When the (11-20) surface of trigonal MoRuIrO6 in P3m1 (6.9 Å thick) is calculated with r²SCAN (remark: doubtful), the work function φ is 4.9 eV. When monoclinic Y3Cu4Zn2 in C2/m is calculated with r²SCAN, the shortest interatomic contact is 2.486 angstrom. When Ru substituting for Ir in IrNi2Zn4 in I4/mmm (1 in 4) is calculated with TPSS, the average DOS within approximately ±0.4 eV of the Fermi level is 0.373 states/eV per atom. We ran rigid-ion Morse (force field) on ZnGeO3 in Pnma and found that its volume is 9 Å³/atom. We ran r²SCAN on Si substituting for As (4-fold site) in Ca2AgCu4As3 in C222 (1 in 9) and found that its energy of substitution is 0.5 eV. We ran HSE06 on Cd substituting for Ga (site 7 of 7) in Ga7AlN5As3 in P1 (1 in 14) and found that its average DOS within approximately ±0.4 eV of the Fermi level is 0.055 states/eV per atom. We ran PBEsol on Sn replacing In (Sn_In) (site 4 of 5) in rhombohedral In5Ga2PSb6 in R3m (20% Sn-doped) and found that its a-axis lattice constant is 4.521 angstrom, its c-axis lattice parameter is 75.58 angstrom, its average of the 4 shortest interatomic distances from the doping site is 2.709 angstrom and its lattice volume change on a per-atom basis is 1.047 %. We ran SG4 on the neutral Hf self-interstitial (Hf_i) in orthorhombic Hf4SiN2 in Cmcm (pure-element reservoirs, 42-atom supercell) (remark: doubtful: it includes the strain energy of another functional's geometry) and found that its E_form is 7.0 eV. We ran WC on the (11-20) surface of rhombohedral HgInPSe in R3m (8.4 Å thick) and found that its ionization potential (IP) is 5.3 eV. When tetragonal Y4InSeS2 in I-4m2 is calculated with PBEsol, the aggregate compressional wave velocity V_P is 5.044 km/s, the transverse elastic wave velocity in the polycrystal is 2.866 km/s and the θ_D from elastic constants is 332.8 K. When Ge replacing C (Ge_C) in tetragonal Al2CS in P-4m2 (1-in-8 replacement) is calculated with PBEsol (remark: doubtful), the energy of substitution is 1.1 eV. We ran r²SCAN on a neutral In vacancy in YSc2InN in P4/mmm (30-atom cell) and found that its average DOS within approximately ±0.4 eV of the Fermi level is 0.633 states/eV per atom. When Si substituting for Al (9-fold site) in RuAl3 in P42/mnm (1 in 24) is calculated with r²SCAN, the a-axis lattice constant is 6.488 angstrom, the c-axis lattice parameter is 6.510 angstrom, the average of the 9 shortest interatomic distances from the doping site is 2.768 angstrom and the lattice volume change on a per-atom basis is -0.709 %. When the (110) surface of tetragonal FeCo2Pt3Ni2 in P4mm (3.8 Å thick) is calculated with r²SCAN, the calculated electronic band gap is 0.0 eV. When hexagonal ZrAgAl in P63/mmc is calculated with PET-MAD-S 1.6 (machine-learned potential), the volume is 19 Å³/atom. When a neutral Mn vacancy in K4MnCl6 in Im-3m (44-atom cell, from the pure elements) is calculated with r²SCAN, the E_form is 4.9 eV. We ran r²SCAN on the (11-20) surface of rhombohedral Sc4Pt2AgZn in R-3m (9.3 Å thick) and found that its work function φ is 3.7 eV. We ran rVV10 on monoclinic Zr4S5SeTe2 in Pm and found that its lowest q = 0 optical phonon frequency ν_opt (minus sign if imaginary) is 48.50 cm-1. When orthorhombic TaW3Mo8 in Immm is calculated with PET-MAD-S 1.6 (machine-learned potential), the Voigt–Reuss–Hill shear modulus is 99.99 GPa, the aggregate Young's modulus Y (VRH) is 256.6 GPa, the Poisson's ratio (Voigt–Reuss–Hill average) is 0.283, the aggregate compressional wave velocity V_P is 5.047 km/s, the transverse elastic wave velocity in the polycrystal is 2.776 km/s and the θ_D from elastic constants is 365.6 K. When a neutral In vacancy (next to 6 Ca and 3 Zn) in CaZnIn in P31m (27-atom cell) is calculated with LDA, the average DOS within approximately ±0.4 eV of the Fermi level is 0.555 states/eV per atom. When the (11-20) surface of trigonal CsTlZn2Sb2 in P-3m1 (4.5 Å thick) is calculated with PET-OMat-S (machine-learned potential), the surface energy per unit area is 0.2 J m-2. We ran PET-OMat-S (machine-learned potential) on the (001) surface of Mg4In5Ga in P-1 (13.5 Å film) and found that its surface energy per unit area is 0.5 J m-2. When a neutral Pb-on-Te antisite (Pb_Te) (next to 4 Pb and 2 Sn) in orthorhombic PbSnTe2 in Pmma (32-atom host supercell) is calculated with r²SCAN, the average DOS within approximately ±0.4 eV of the Fermi level is 0.248 states/eV per atom. In the lab, MgO2 (Pa-3) shows an optical gap of 4.41 eV (nanostructure, UV-Vis absorption). When MgO2 in Pa-3 is calculated with HSE06, the calculated widest band gap in the vicinity of the Fermi level is 6.561 eV and the calculated HOMO-LUMO energy gap ΔE_HL is 6.561 eV. When the (110) surface of tetragonal Y3ScIn4 in P4/mmm (7.7 Å thick) is calculated with r²SCAN, the average DOS within approximately ±0.2 eV of the Fermi level is 1.035 states/eV per atom. We ran HISS on monoclinic BeZn3SeTe3 in Cm and found that its m_e* is 0.21 m0. We ran MGGAC on the (100) surface of tetragonal Zr2Rh2In in P4/mbm (3.7 Å thick) and found that its average DOS within approximately ±0.2 eV of the Fermi level is 0.889 states/eV per atom. We ran SevenNet-0 (machine-learned potential) on rhombohedral K2AgNiBr6 in R-3 and found that its volume is 29 Å³/atom. When monoclinic Pd2AuSn4 in C2/m is calculated with r²SCAN, the volume is 22 Å³/atom. We ran MACE-MPA-0 (machine-learned potential) on the (110) surface of Pd4Cu5 in I4/mmm (5.7 Å film) and found that its surface energy per unit area is 1.4 J m-2. When orthorhombic YAlO3 (yttrium orthoaluminate) in Imma is calculated with HSE06@PBE, the calculated electronic band gap is 6.2 eV. We ran MACE-MPA-0 (machine-learned potential) on monoclinic Y4Co4InGa in C2 and found that its Voigt–Reuss–Hill shear modulus is 36.94 GPa, its aggregate Young's modulus Y (VRH) is 95.98 GPa, its highest Γ-point phonon frequency of the simulation cell is 223.7 cm-1, its mixing enthalpy with respect to C2/c Y2Co2Ga and C2/c Y2Co2In is 5.438 meV atom⁻¹, its Poisson's ratio (Voigt–Reuss–Hill average) is 0.299 and its aggregate compressional wave velocity V_P is 4.394 km/s.